Computed values

A neutral Si vacancy (site 9 of 11) in ordered Ge1.5Si5.5C (space group P1, No. 1) (32-atom cell, from the pure elements) was studied in SevenNet-0 (machine-learned potential), where its formation energy equals 0.73 eV.
N substituting for S (next to 4 Sc and 2 Sn) in Sc2SnS4 (space group P4/mmm) (12.5% N) was studied in r2SCAN meta-GGA, where its lattice constant a equals 5.160 Å, its lattice constant c equals 5.197 Å, its mean distance from the doped site to its 6 nearest neighbours equals 2.421 Å and its change in volume per atom equals -7.444 %.
Within r2SCAN+D3(BJ)-ATM, the (100) surface of Al4CuPt (space group C2/m, No. 12) (6.7 Å film) is found to have a surface energy of 1.57 J/m2.
A Rb-for-K substitution (site 1 of 2) in AsCl6K2Tl (space group R3, No. 146) (1 in 6) was studied in GGA-PBEsol, where its calculated widest gap near the Fermi level equals 1.920 eV and its calculated gap between filled and empty levels equals 1.920 eV.
Within r2SCAN+rVV10, Co substituting for Ru in La5Ru2Au (space group Fmmm) (1 in 8) is found to have a substitution energy of 0.97 eV.
Within r2SCAN meta-GGA, a neutral Fe vacancy in Fe3RhZr2 (space group P63/mmc, No. 194) (36-atom cell) (remark: doubtful) is found to have a density of states within about 0.4 eV of the Fermi level of 0.862 states/eV per atom, a spin polarisation near the Fermi level of 7.74 %, a net spin moment of the cell of 9.069 μB and a largest spin moment on one atom of 2.743 μB.
As measured, SrTiO3 (Pm-3m) has a band gap of 3.2 eV (298 K). Within HSE06 hybrid DFT, cubic SrTiO3 (space group Pm-3m) is found to have a calculated widest gap near the Fermi level of 3.313 eV and a calculated gap between filled and empty levels of 3.313 eV.
Within GGA-PBEsol, the (11-20) surface of ordered Hg0.5Mg0.5Te (space group R3m, No. 160) (4.6 Å film) is found to have a surface energy of 0.23 J/m2.
A neutral Ga vacancy (9-fold site) in Al2Ga3Sr3 (space group P21/m, No. 11) (32-atom cell, from the pure elements) was studied in PET-MAD-S 1.6 (machine-learned potential), where its formation energy equals 1.37 eV.
Within r2SCAN meta-GGA, Au2Co2Mn2NNi2 (space group Fmmm, No. 69) is found to have a density of states within about 0.4 eV of the Fermi level of 0.556 states/eV per atom, a spin polarisation near the Fermi level of -27.88 % and a largest spin moment on one atom of 3.469 μB.
Within GGA-PBEsol, GaHf2In4 (space group P4/mbm, No. 127) is found to have a density of states within about 0.4 eV of the Fermi level of 0.471 states/eV per atom.
Within LAK, the (11-20) surface of Li2S (space group P63/mmc) (7.8 Å film) is found to have an electron affinity of 1.64 eV.
Within mBEEF, the (11-20) surface of Rb2K2BeAs2 (space group R-3m) (14.2 Å film) is found to have an electron affinity of 2.18 eV.
Al3AsN2 (space group P3m1, No. 156) was studied in mBEEF, where its density of states within about 0.4 eV of the Fermi level equals 0.085 states/eV per atom.
A Na-for-Li substitution in lithium indium double tungstate (space group C2/c, No. 15) (1 in 4) was studied in GGA-PBEsol, where its substitution energy equals 0.44 eV.
A neutral Ag-on-Mn antisite in AgMnInTe3 (space group P1) (36-atom cell) was studied in r2SCAN meta-GGA, where its mean outward shift of the defect site's first shell of neighbours equals 0.038 Å and its largest shift of a host atom equals 0.065 Å.
Within HSE06 hybrid DFT, a neutral Al antisite on the La site in AlLaPtSi2 (space group I4mm, No. 107) (45-atom cell) is found to have a density of states within about 0.4 eV of the Fermi level of 0.291 states/eV per atom.
Within GGA-PBEsol, an In-for-Ir substitution (site 2 of 2) in Al2CrCuIr2Zr2 (space group P-4m2, No. 115) (1 in 8) is found to have a substitution energy of 2.72 eV.
Within GGA-PBEsol, In5ScTi4 (space group P4/mmm, No. 123) is found to have a bulk modulus of 102 GPa.
The (0001) surface of Zn4Al3 (space group P63/m) (4.6 Å film) was studied in GGA-PBEsol, where its work function equals 4.29 eV.
Within HISS, GaPtU (space group P-62m, No. 189) is found to have a density of states within about 0.4 eV of the Fermi level of 0.375 states/eV per atom, a spin polarisation near the Fermi level of 13.34 % and a largest spin moment on one atom of 1.984 μB.
The (0001) surface of Co2GaGe2 (space group P-3m1, No. 164) (14.1 Å film) was studied in HSE06 hybrid DFT, where its calculated band gap equals 0.00 eV.
Within BLYP, AgBiSb2Te4 (space group I4/mmm, No. 139) is found to have a density of states within about 0.4 eV of the Fermi level of 0.487 states/eV per atom.
As measured, Be3N2 (P63/mmc) has a = 2.841, c = 9.693 Å (diffraction) and a density of 2.71 g/cm³ (β, hexagonal, theoretical density). Within HSE06 hybrid DFT, β-triberyllium dinitride is found to have a lattice constant a of 2.828 Å, a lattice constant c of 9.698 Å, a density of 2.721 g/cm³, a mean distance to the nearest neighbour of 1.680 Å and a shortest distance between two atoms of 1.633 Å.
Within r2SCAN meta-GGA, neutral B at an interstitial site in zirconium mononitride (space group I4/mmm, No. 139) (under +1.6% of biaxial strain in the (001) plane, 32-atom cell, Zr-rich) is found to have a formation energy of 3.28 eV.
Within GGA-PBEsol, a Li-for-Ta substitution in CGaTa2 MAX phase (space group P63/mmc, No. 194) (1 in 16) is found to have a density of states within about 0.4 eV of the Fermi level of 0.320 states/eV per atom.
Al3B2N5 (space group R3m, No. 160) was studied in PBE0, where its calculated widest gap near the Fermi level equals 5.048 eV and its calculated gap between filled and empty levels equals 5.048 eV.
A Ga-for-S substitution in orthorhombic indium(II) sulfide (space group Pnnm, No. 58) (1 in 16) was studied in r2SCAN meta-GGA (remark: doubtful), where its calculated gap between filled and empty levels equals 0.000 eV.
Within GGA-PBEsol, Cu8Ti2Pt (space group C2/m) is found to have a magnetic moment of 0.06 μB/atom.
Ag4Cu4Pt3Ru3 (space group P-1, No. 2) was studied in r2SCAN meta-GGA, where its density of states within about 0.4 eV of the Fermi level equals 0.709 states/eV per atom, its shear modulus (Hill average) equals 64.75 GPa, its Young's modulus (Hill average) equals 172.7 GPa, its highest zone-centre vibration of the computed cell equals 229.8 cm⁻¹, its energy of mixing from Pt3Ag2Cu2 and Ru3Ag2Cu2 in the C2/m structure equals 8.504 meV/atom and its Poisson's ratio (Hill average) equals 0.333.
Within r2SCAN+SOC, a neutral Ca vacancy (site 2 of 2) in CaPtAs (space group P-6m2) (36-atom cell) (remark: doubtful) is found to have a density of states within about 0.4 eV of the Fermi level of 0.494 states/eV per atom.
The (110) surface of Sc3BiTe2 (space group I4/mmm) (11.7 Å film) was studied in r2SCAN-L, where its density of states within about 0.2 eV of the Fermi level equals 0.711 states/eV per atom.